crystal; symmetry; method; volume [Å³ per atom]; expt.
Al5O6(BO3); Cmc2_1; r2SCAN meta-GGA; 11; volume = 10.91 Å³/atom (diffraction)
Ni3Te4; C2/m; r2SCAN meta-GGA; 20; -
Nb2Co21B6; Fm-3m; r2SCAN meta-GGA; 10; -
Bi2O2(BO3); Cmc21; r2SCAN+rVV10; 13; -
Ba4In2O; I4_1/amd; r2SCAN meta-GGA; 33; -
A-site-ordered perovskite YCu3Mn4O12; Im-3; r2SCAN+U; 10; volume = 9.54 Å³/atom (diffraction)
Ti2GaSi3; Amm2; r2SCAN meta-GGA; 15; -
Mg3Ga4O9; P-1; HSE06 hybrid DFT; 12; -
CaZnGa4; Cmcm; r2SCAN meta-GGA; 19; -
NpN; Fm-3m; r2SCAN meta-GGA; 15; -
Bi2O2(SO3); Pc; r2SCAN meta-GGA; 16; -
BiPtSe; P2_13; r2SCAN+rVV10; 23; -
MnP-type FeAs; Pnma; r2SCAN meta-GGA; 14; volume = 13.81 Å³/atom (diffraction)
K3AlO3; C2/m; HSE06 hybrid DFT; 17; -
Al4SnSb2Te; I-42m; r2SCAN+rVV10; 30; -
Cd3BeTe4; I-42m; r2SCAN0; 31; -